{"compound": "Fe7Ga", "space_group": "Fm-3m", "method": "PBEsol", "remark": "doubtful: the cell isn't fully relaxed", "cell volume per atom [Å³/atom]": 10.9}
{"compound": "LiFePb2O6", "space_group": "R3", "method": "r2SCAN+rVV10", "cell volume per atom [Å³/atom]": 11.2}
{"compound": "NbZr3CN3", "space_group": "Pmm2", "method": "MS1", "cell volume per atom [Å³/atom]": 11.9}
{"compound": "Ga6PAs4Sb", "space_group": "P3m1", "method": "HSE06", "cell volume per atom [Å³/atom]": 23.4}
{"compound": "rock-salt ZrN", "space_group": "Fm-3m", "system": "-3% uniaxial strain along [111]", "measured": "unstrained ZrN (Fm-3m): volume = 11.99 Å³/atom (diffraction)", "method": "LDA", "cell volume per atom [Å³/atom]": 11.4}
{"compound": "Heusler ZrCu2In", "system": "at 4 GPa", "measured": "ZrCu2In (Fm-3m) at ambient pressure: volume = 16.15 Å³/atom (diffraction)", "method": "LDA", "cell volume per atom [Å³/atom]": 15.0}
{"compound": "La6BiAsO12", "space_group": "R-3", "method": "PBEsol", "cell volume per atom [Å³/atom]": 17.0}
{"compound": "ZrGa2Ge", "space_group": "I4/mmm", "method": "MS-PBEl", "cell volume per atom [Å³/atom]": 17.2}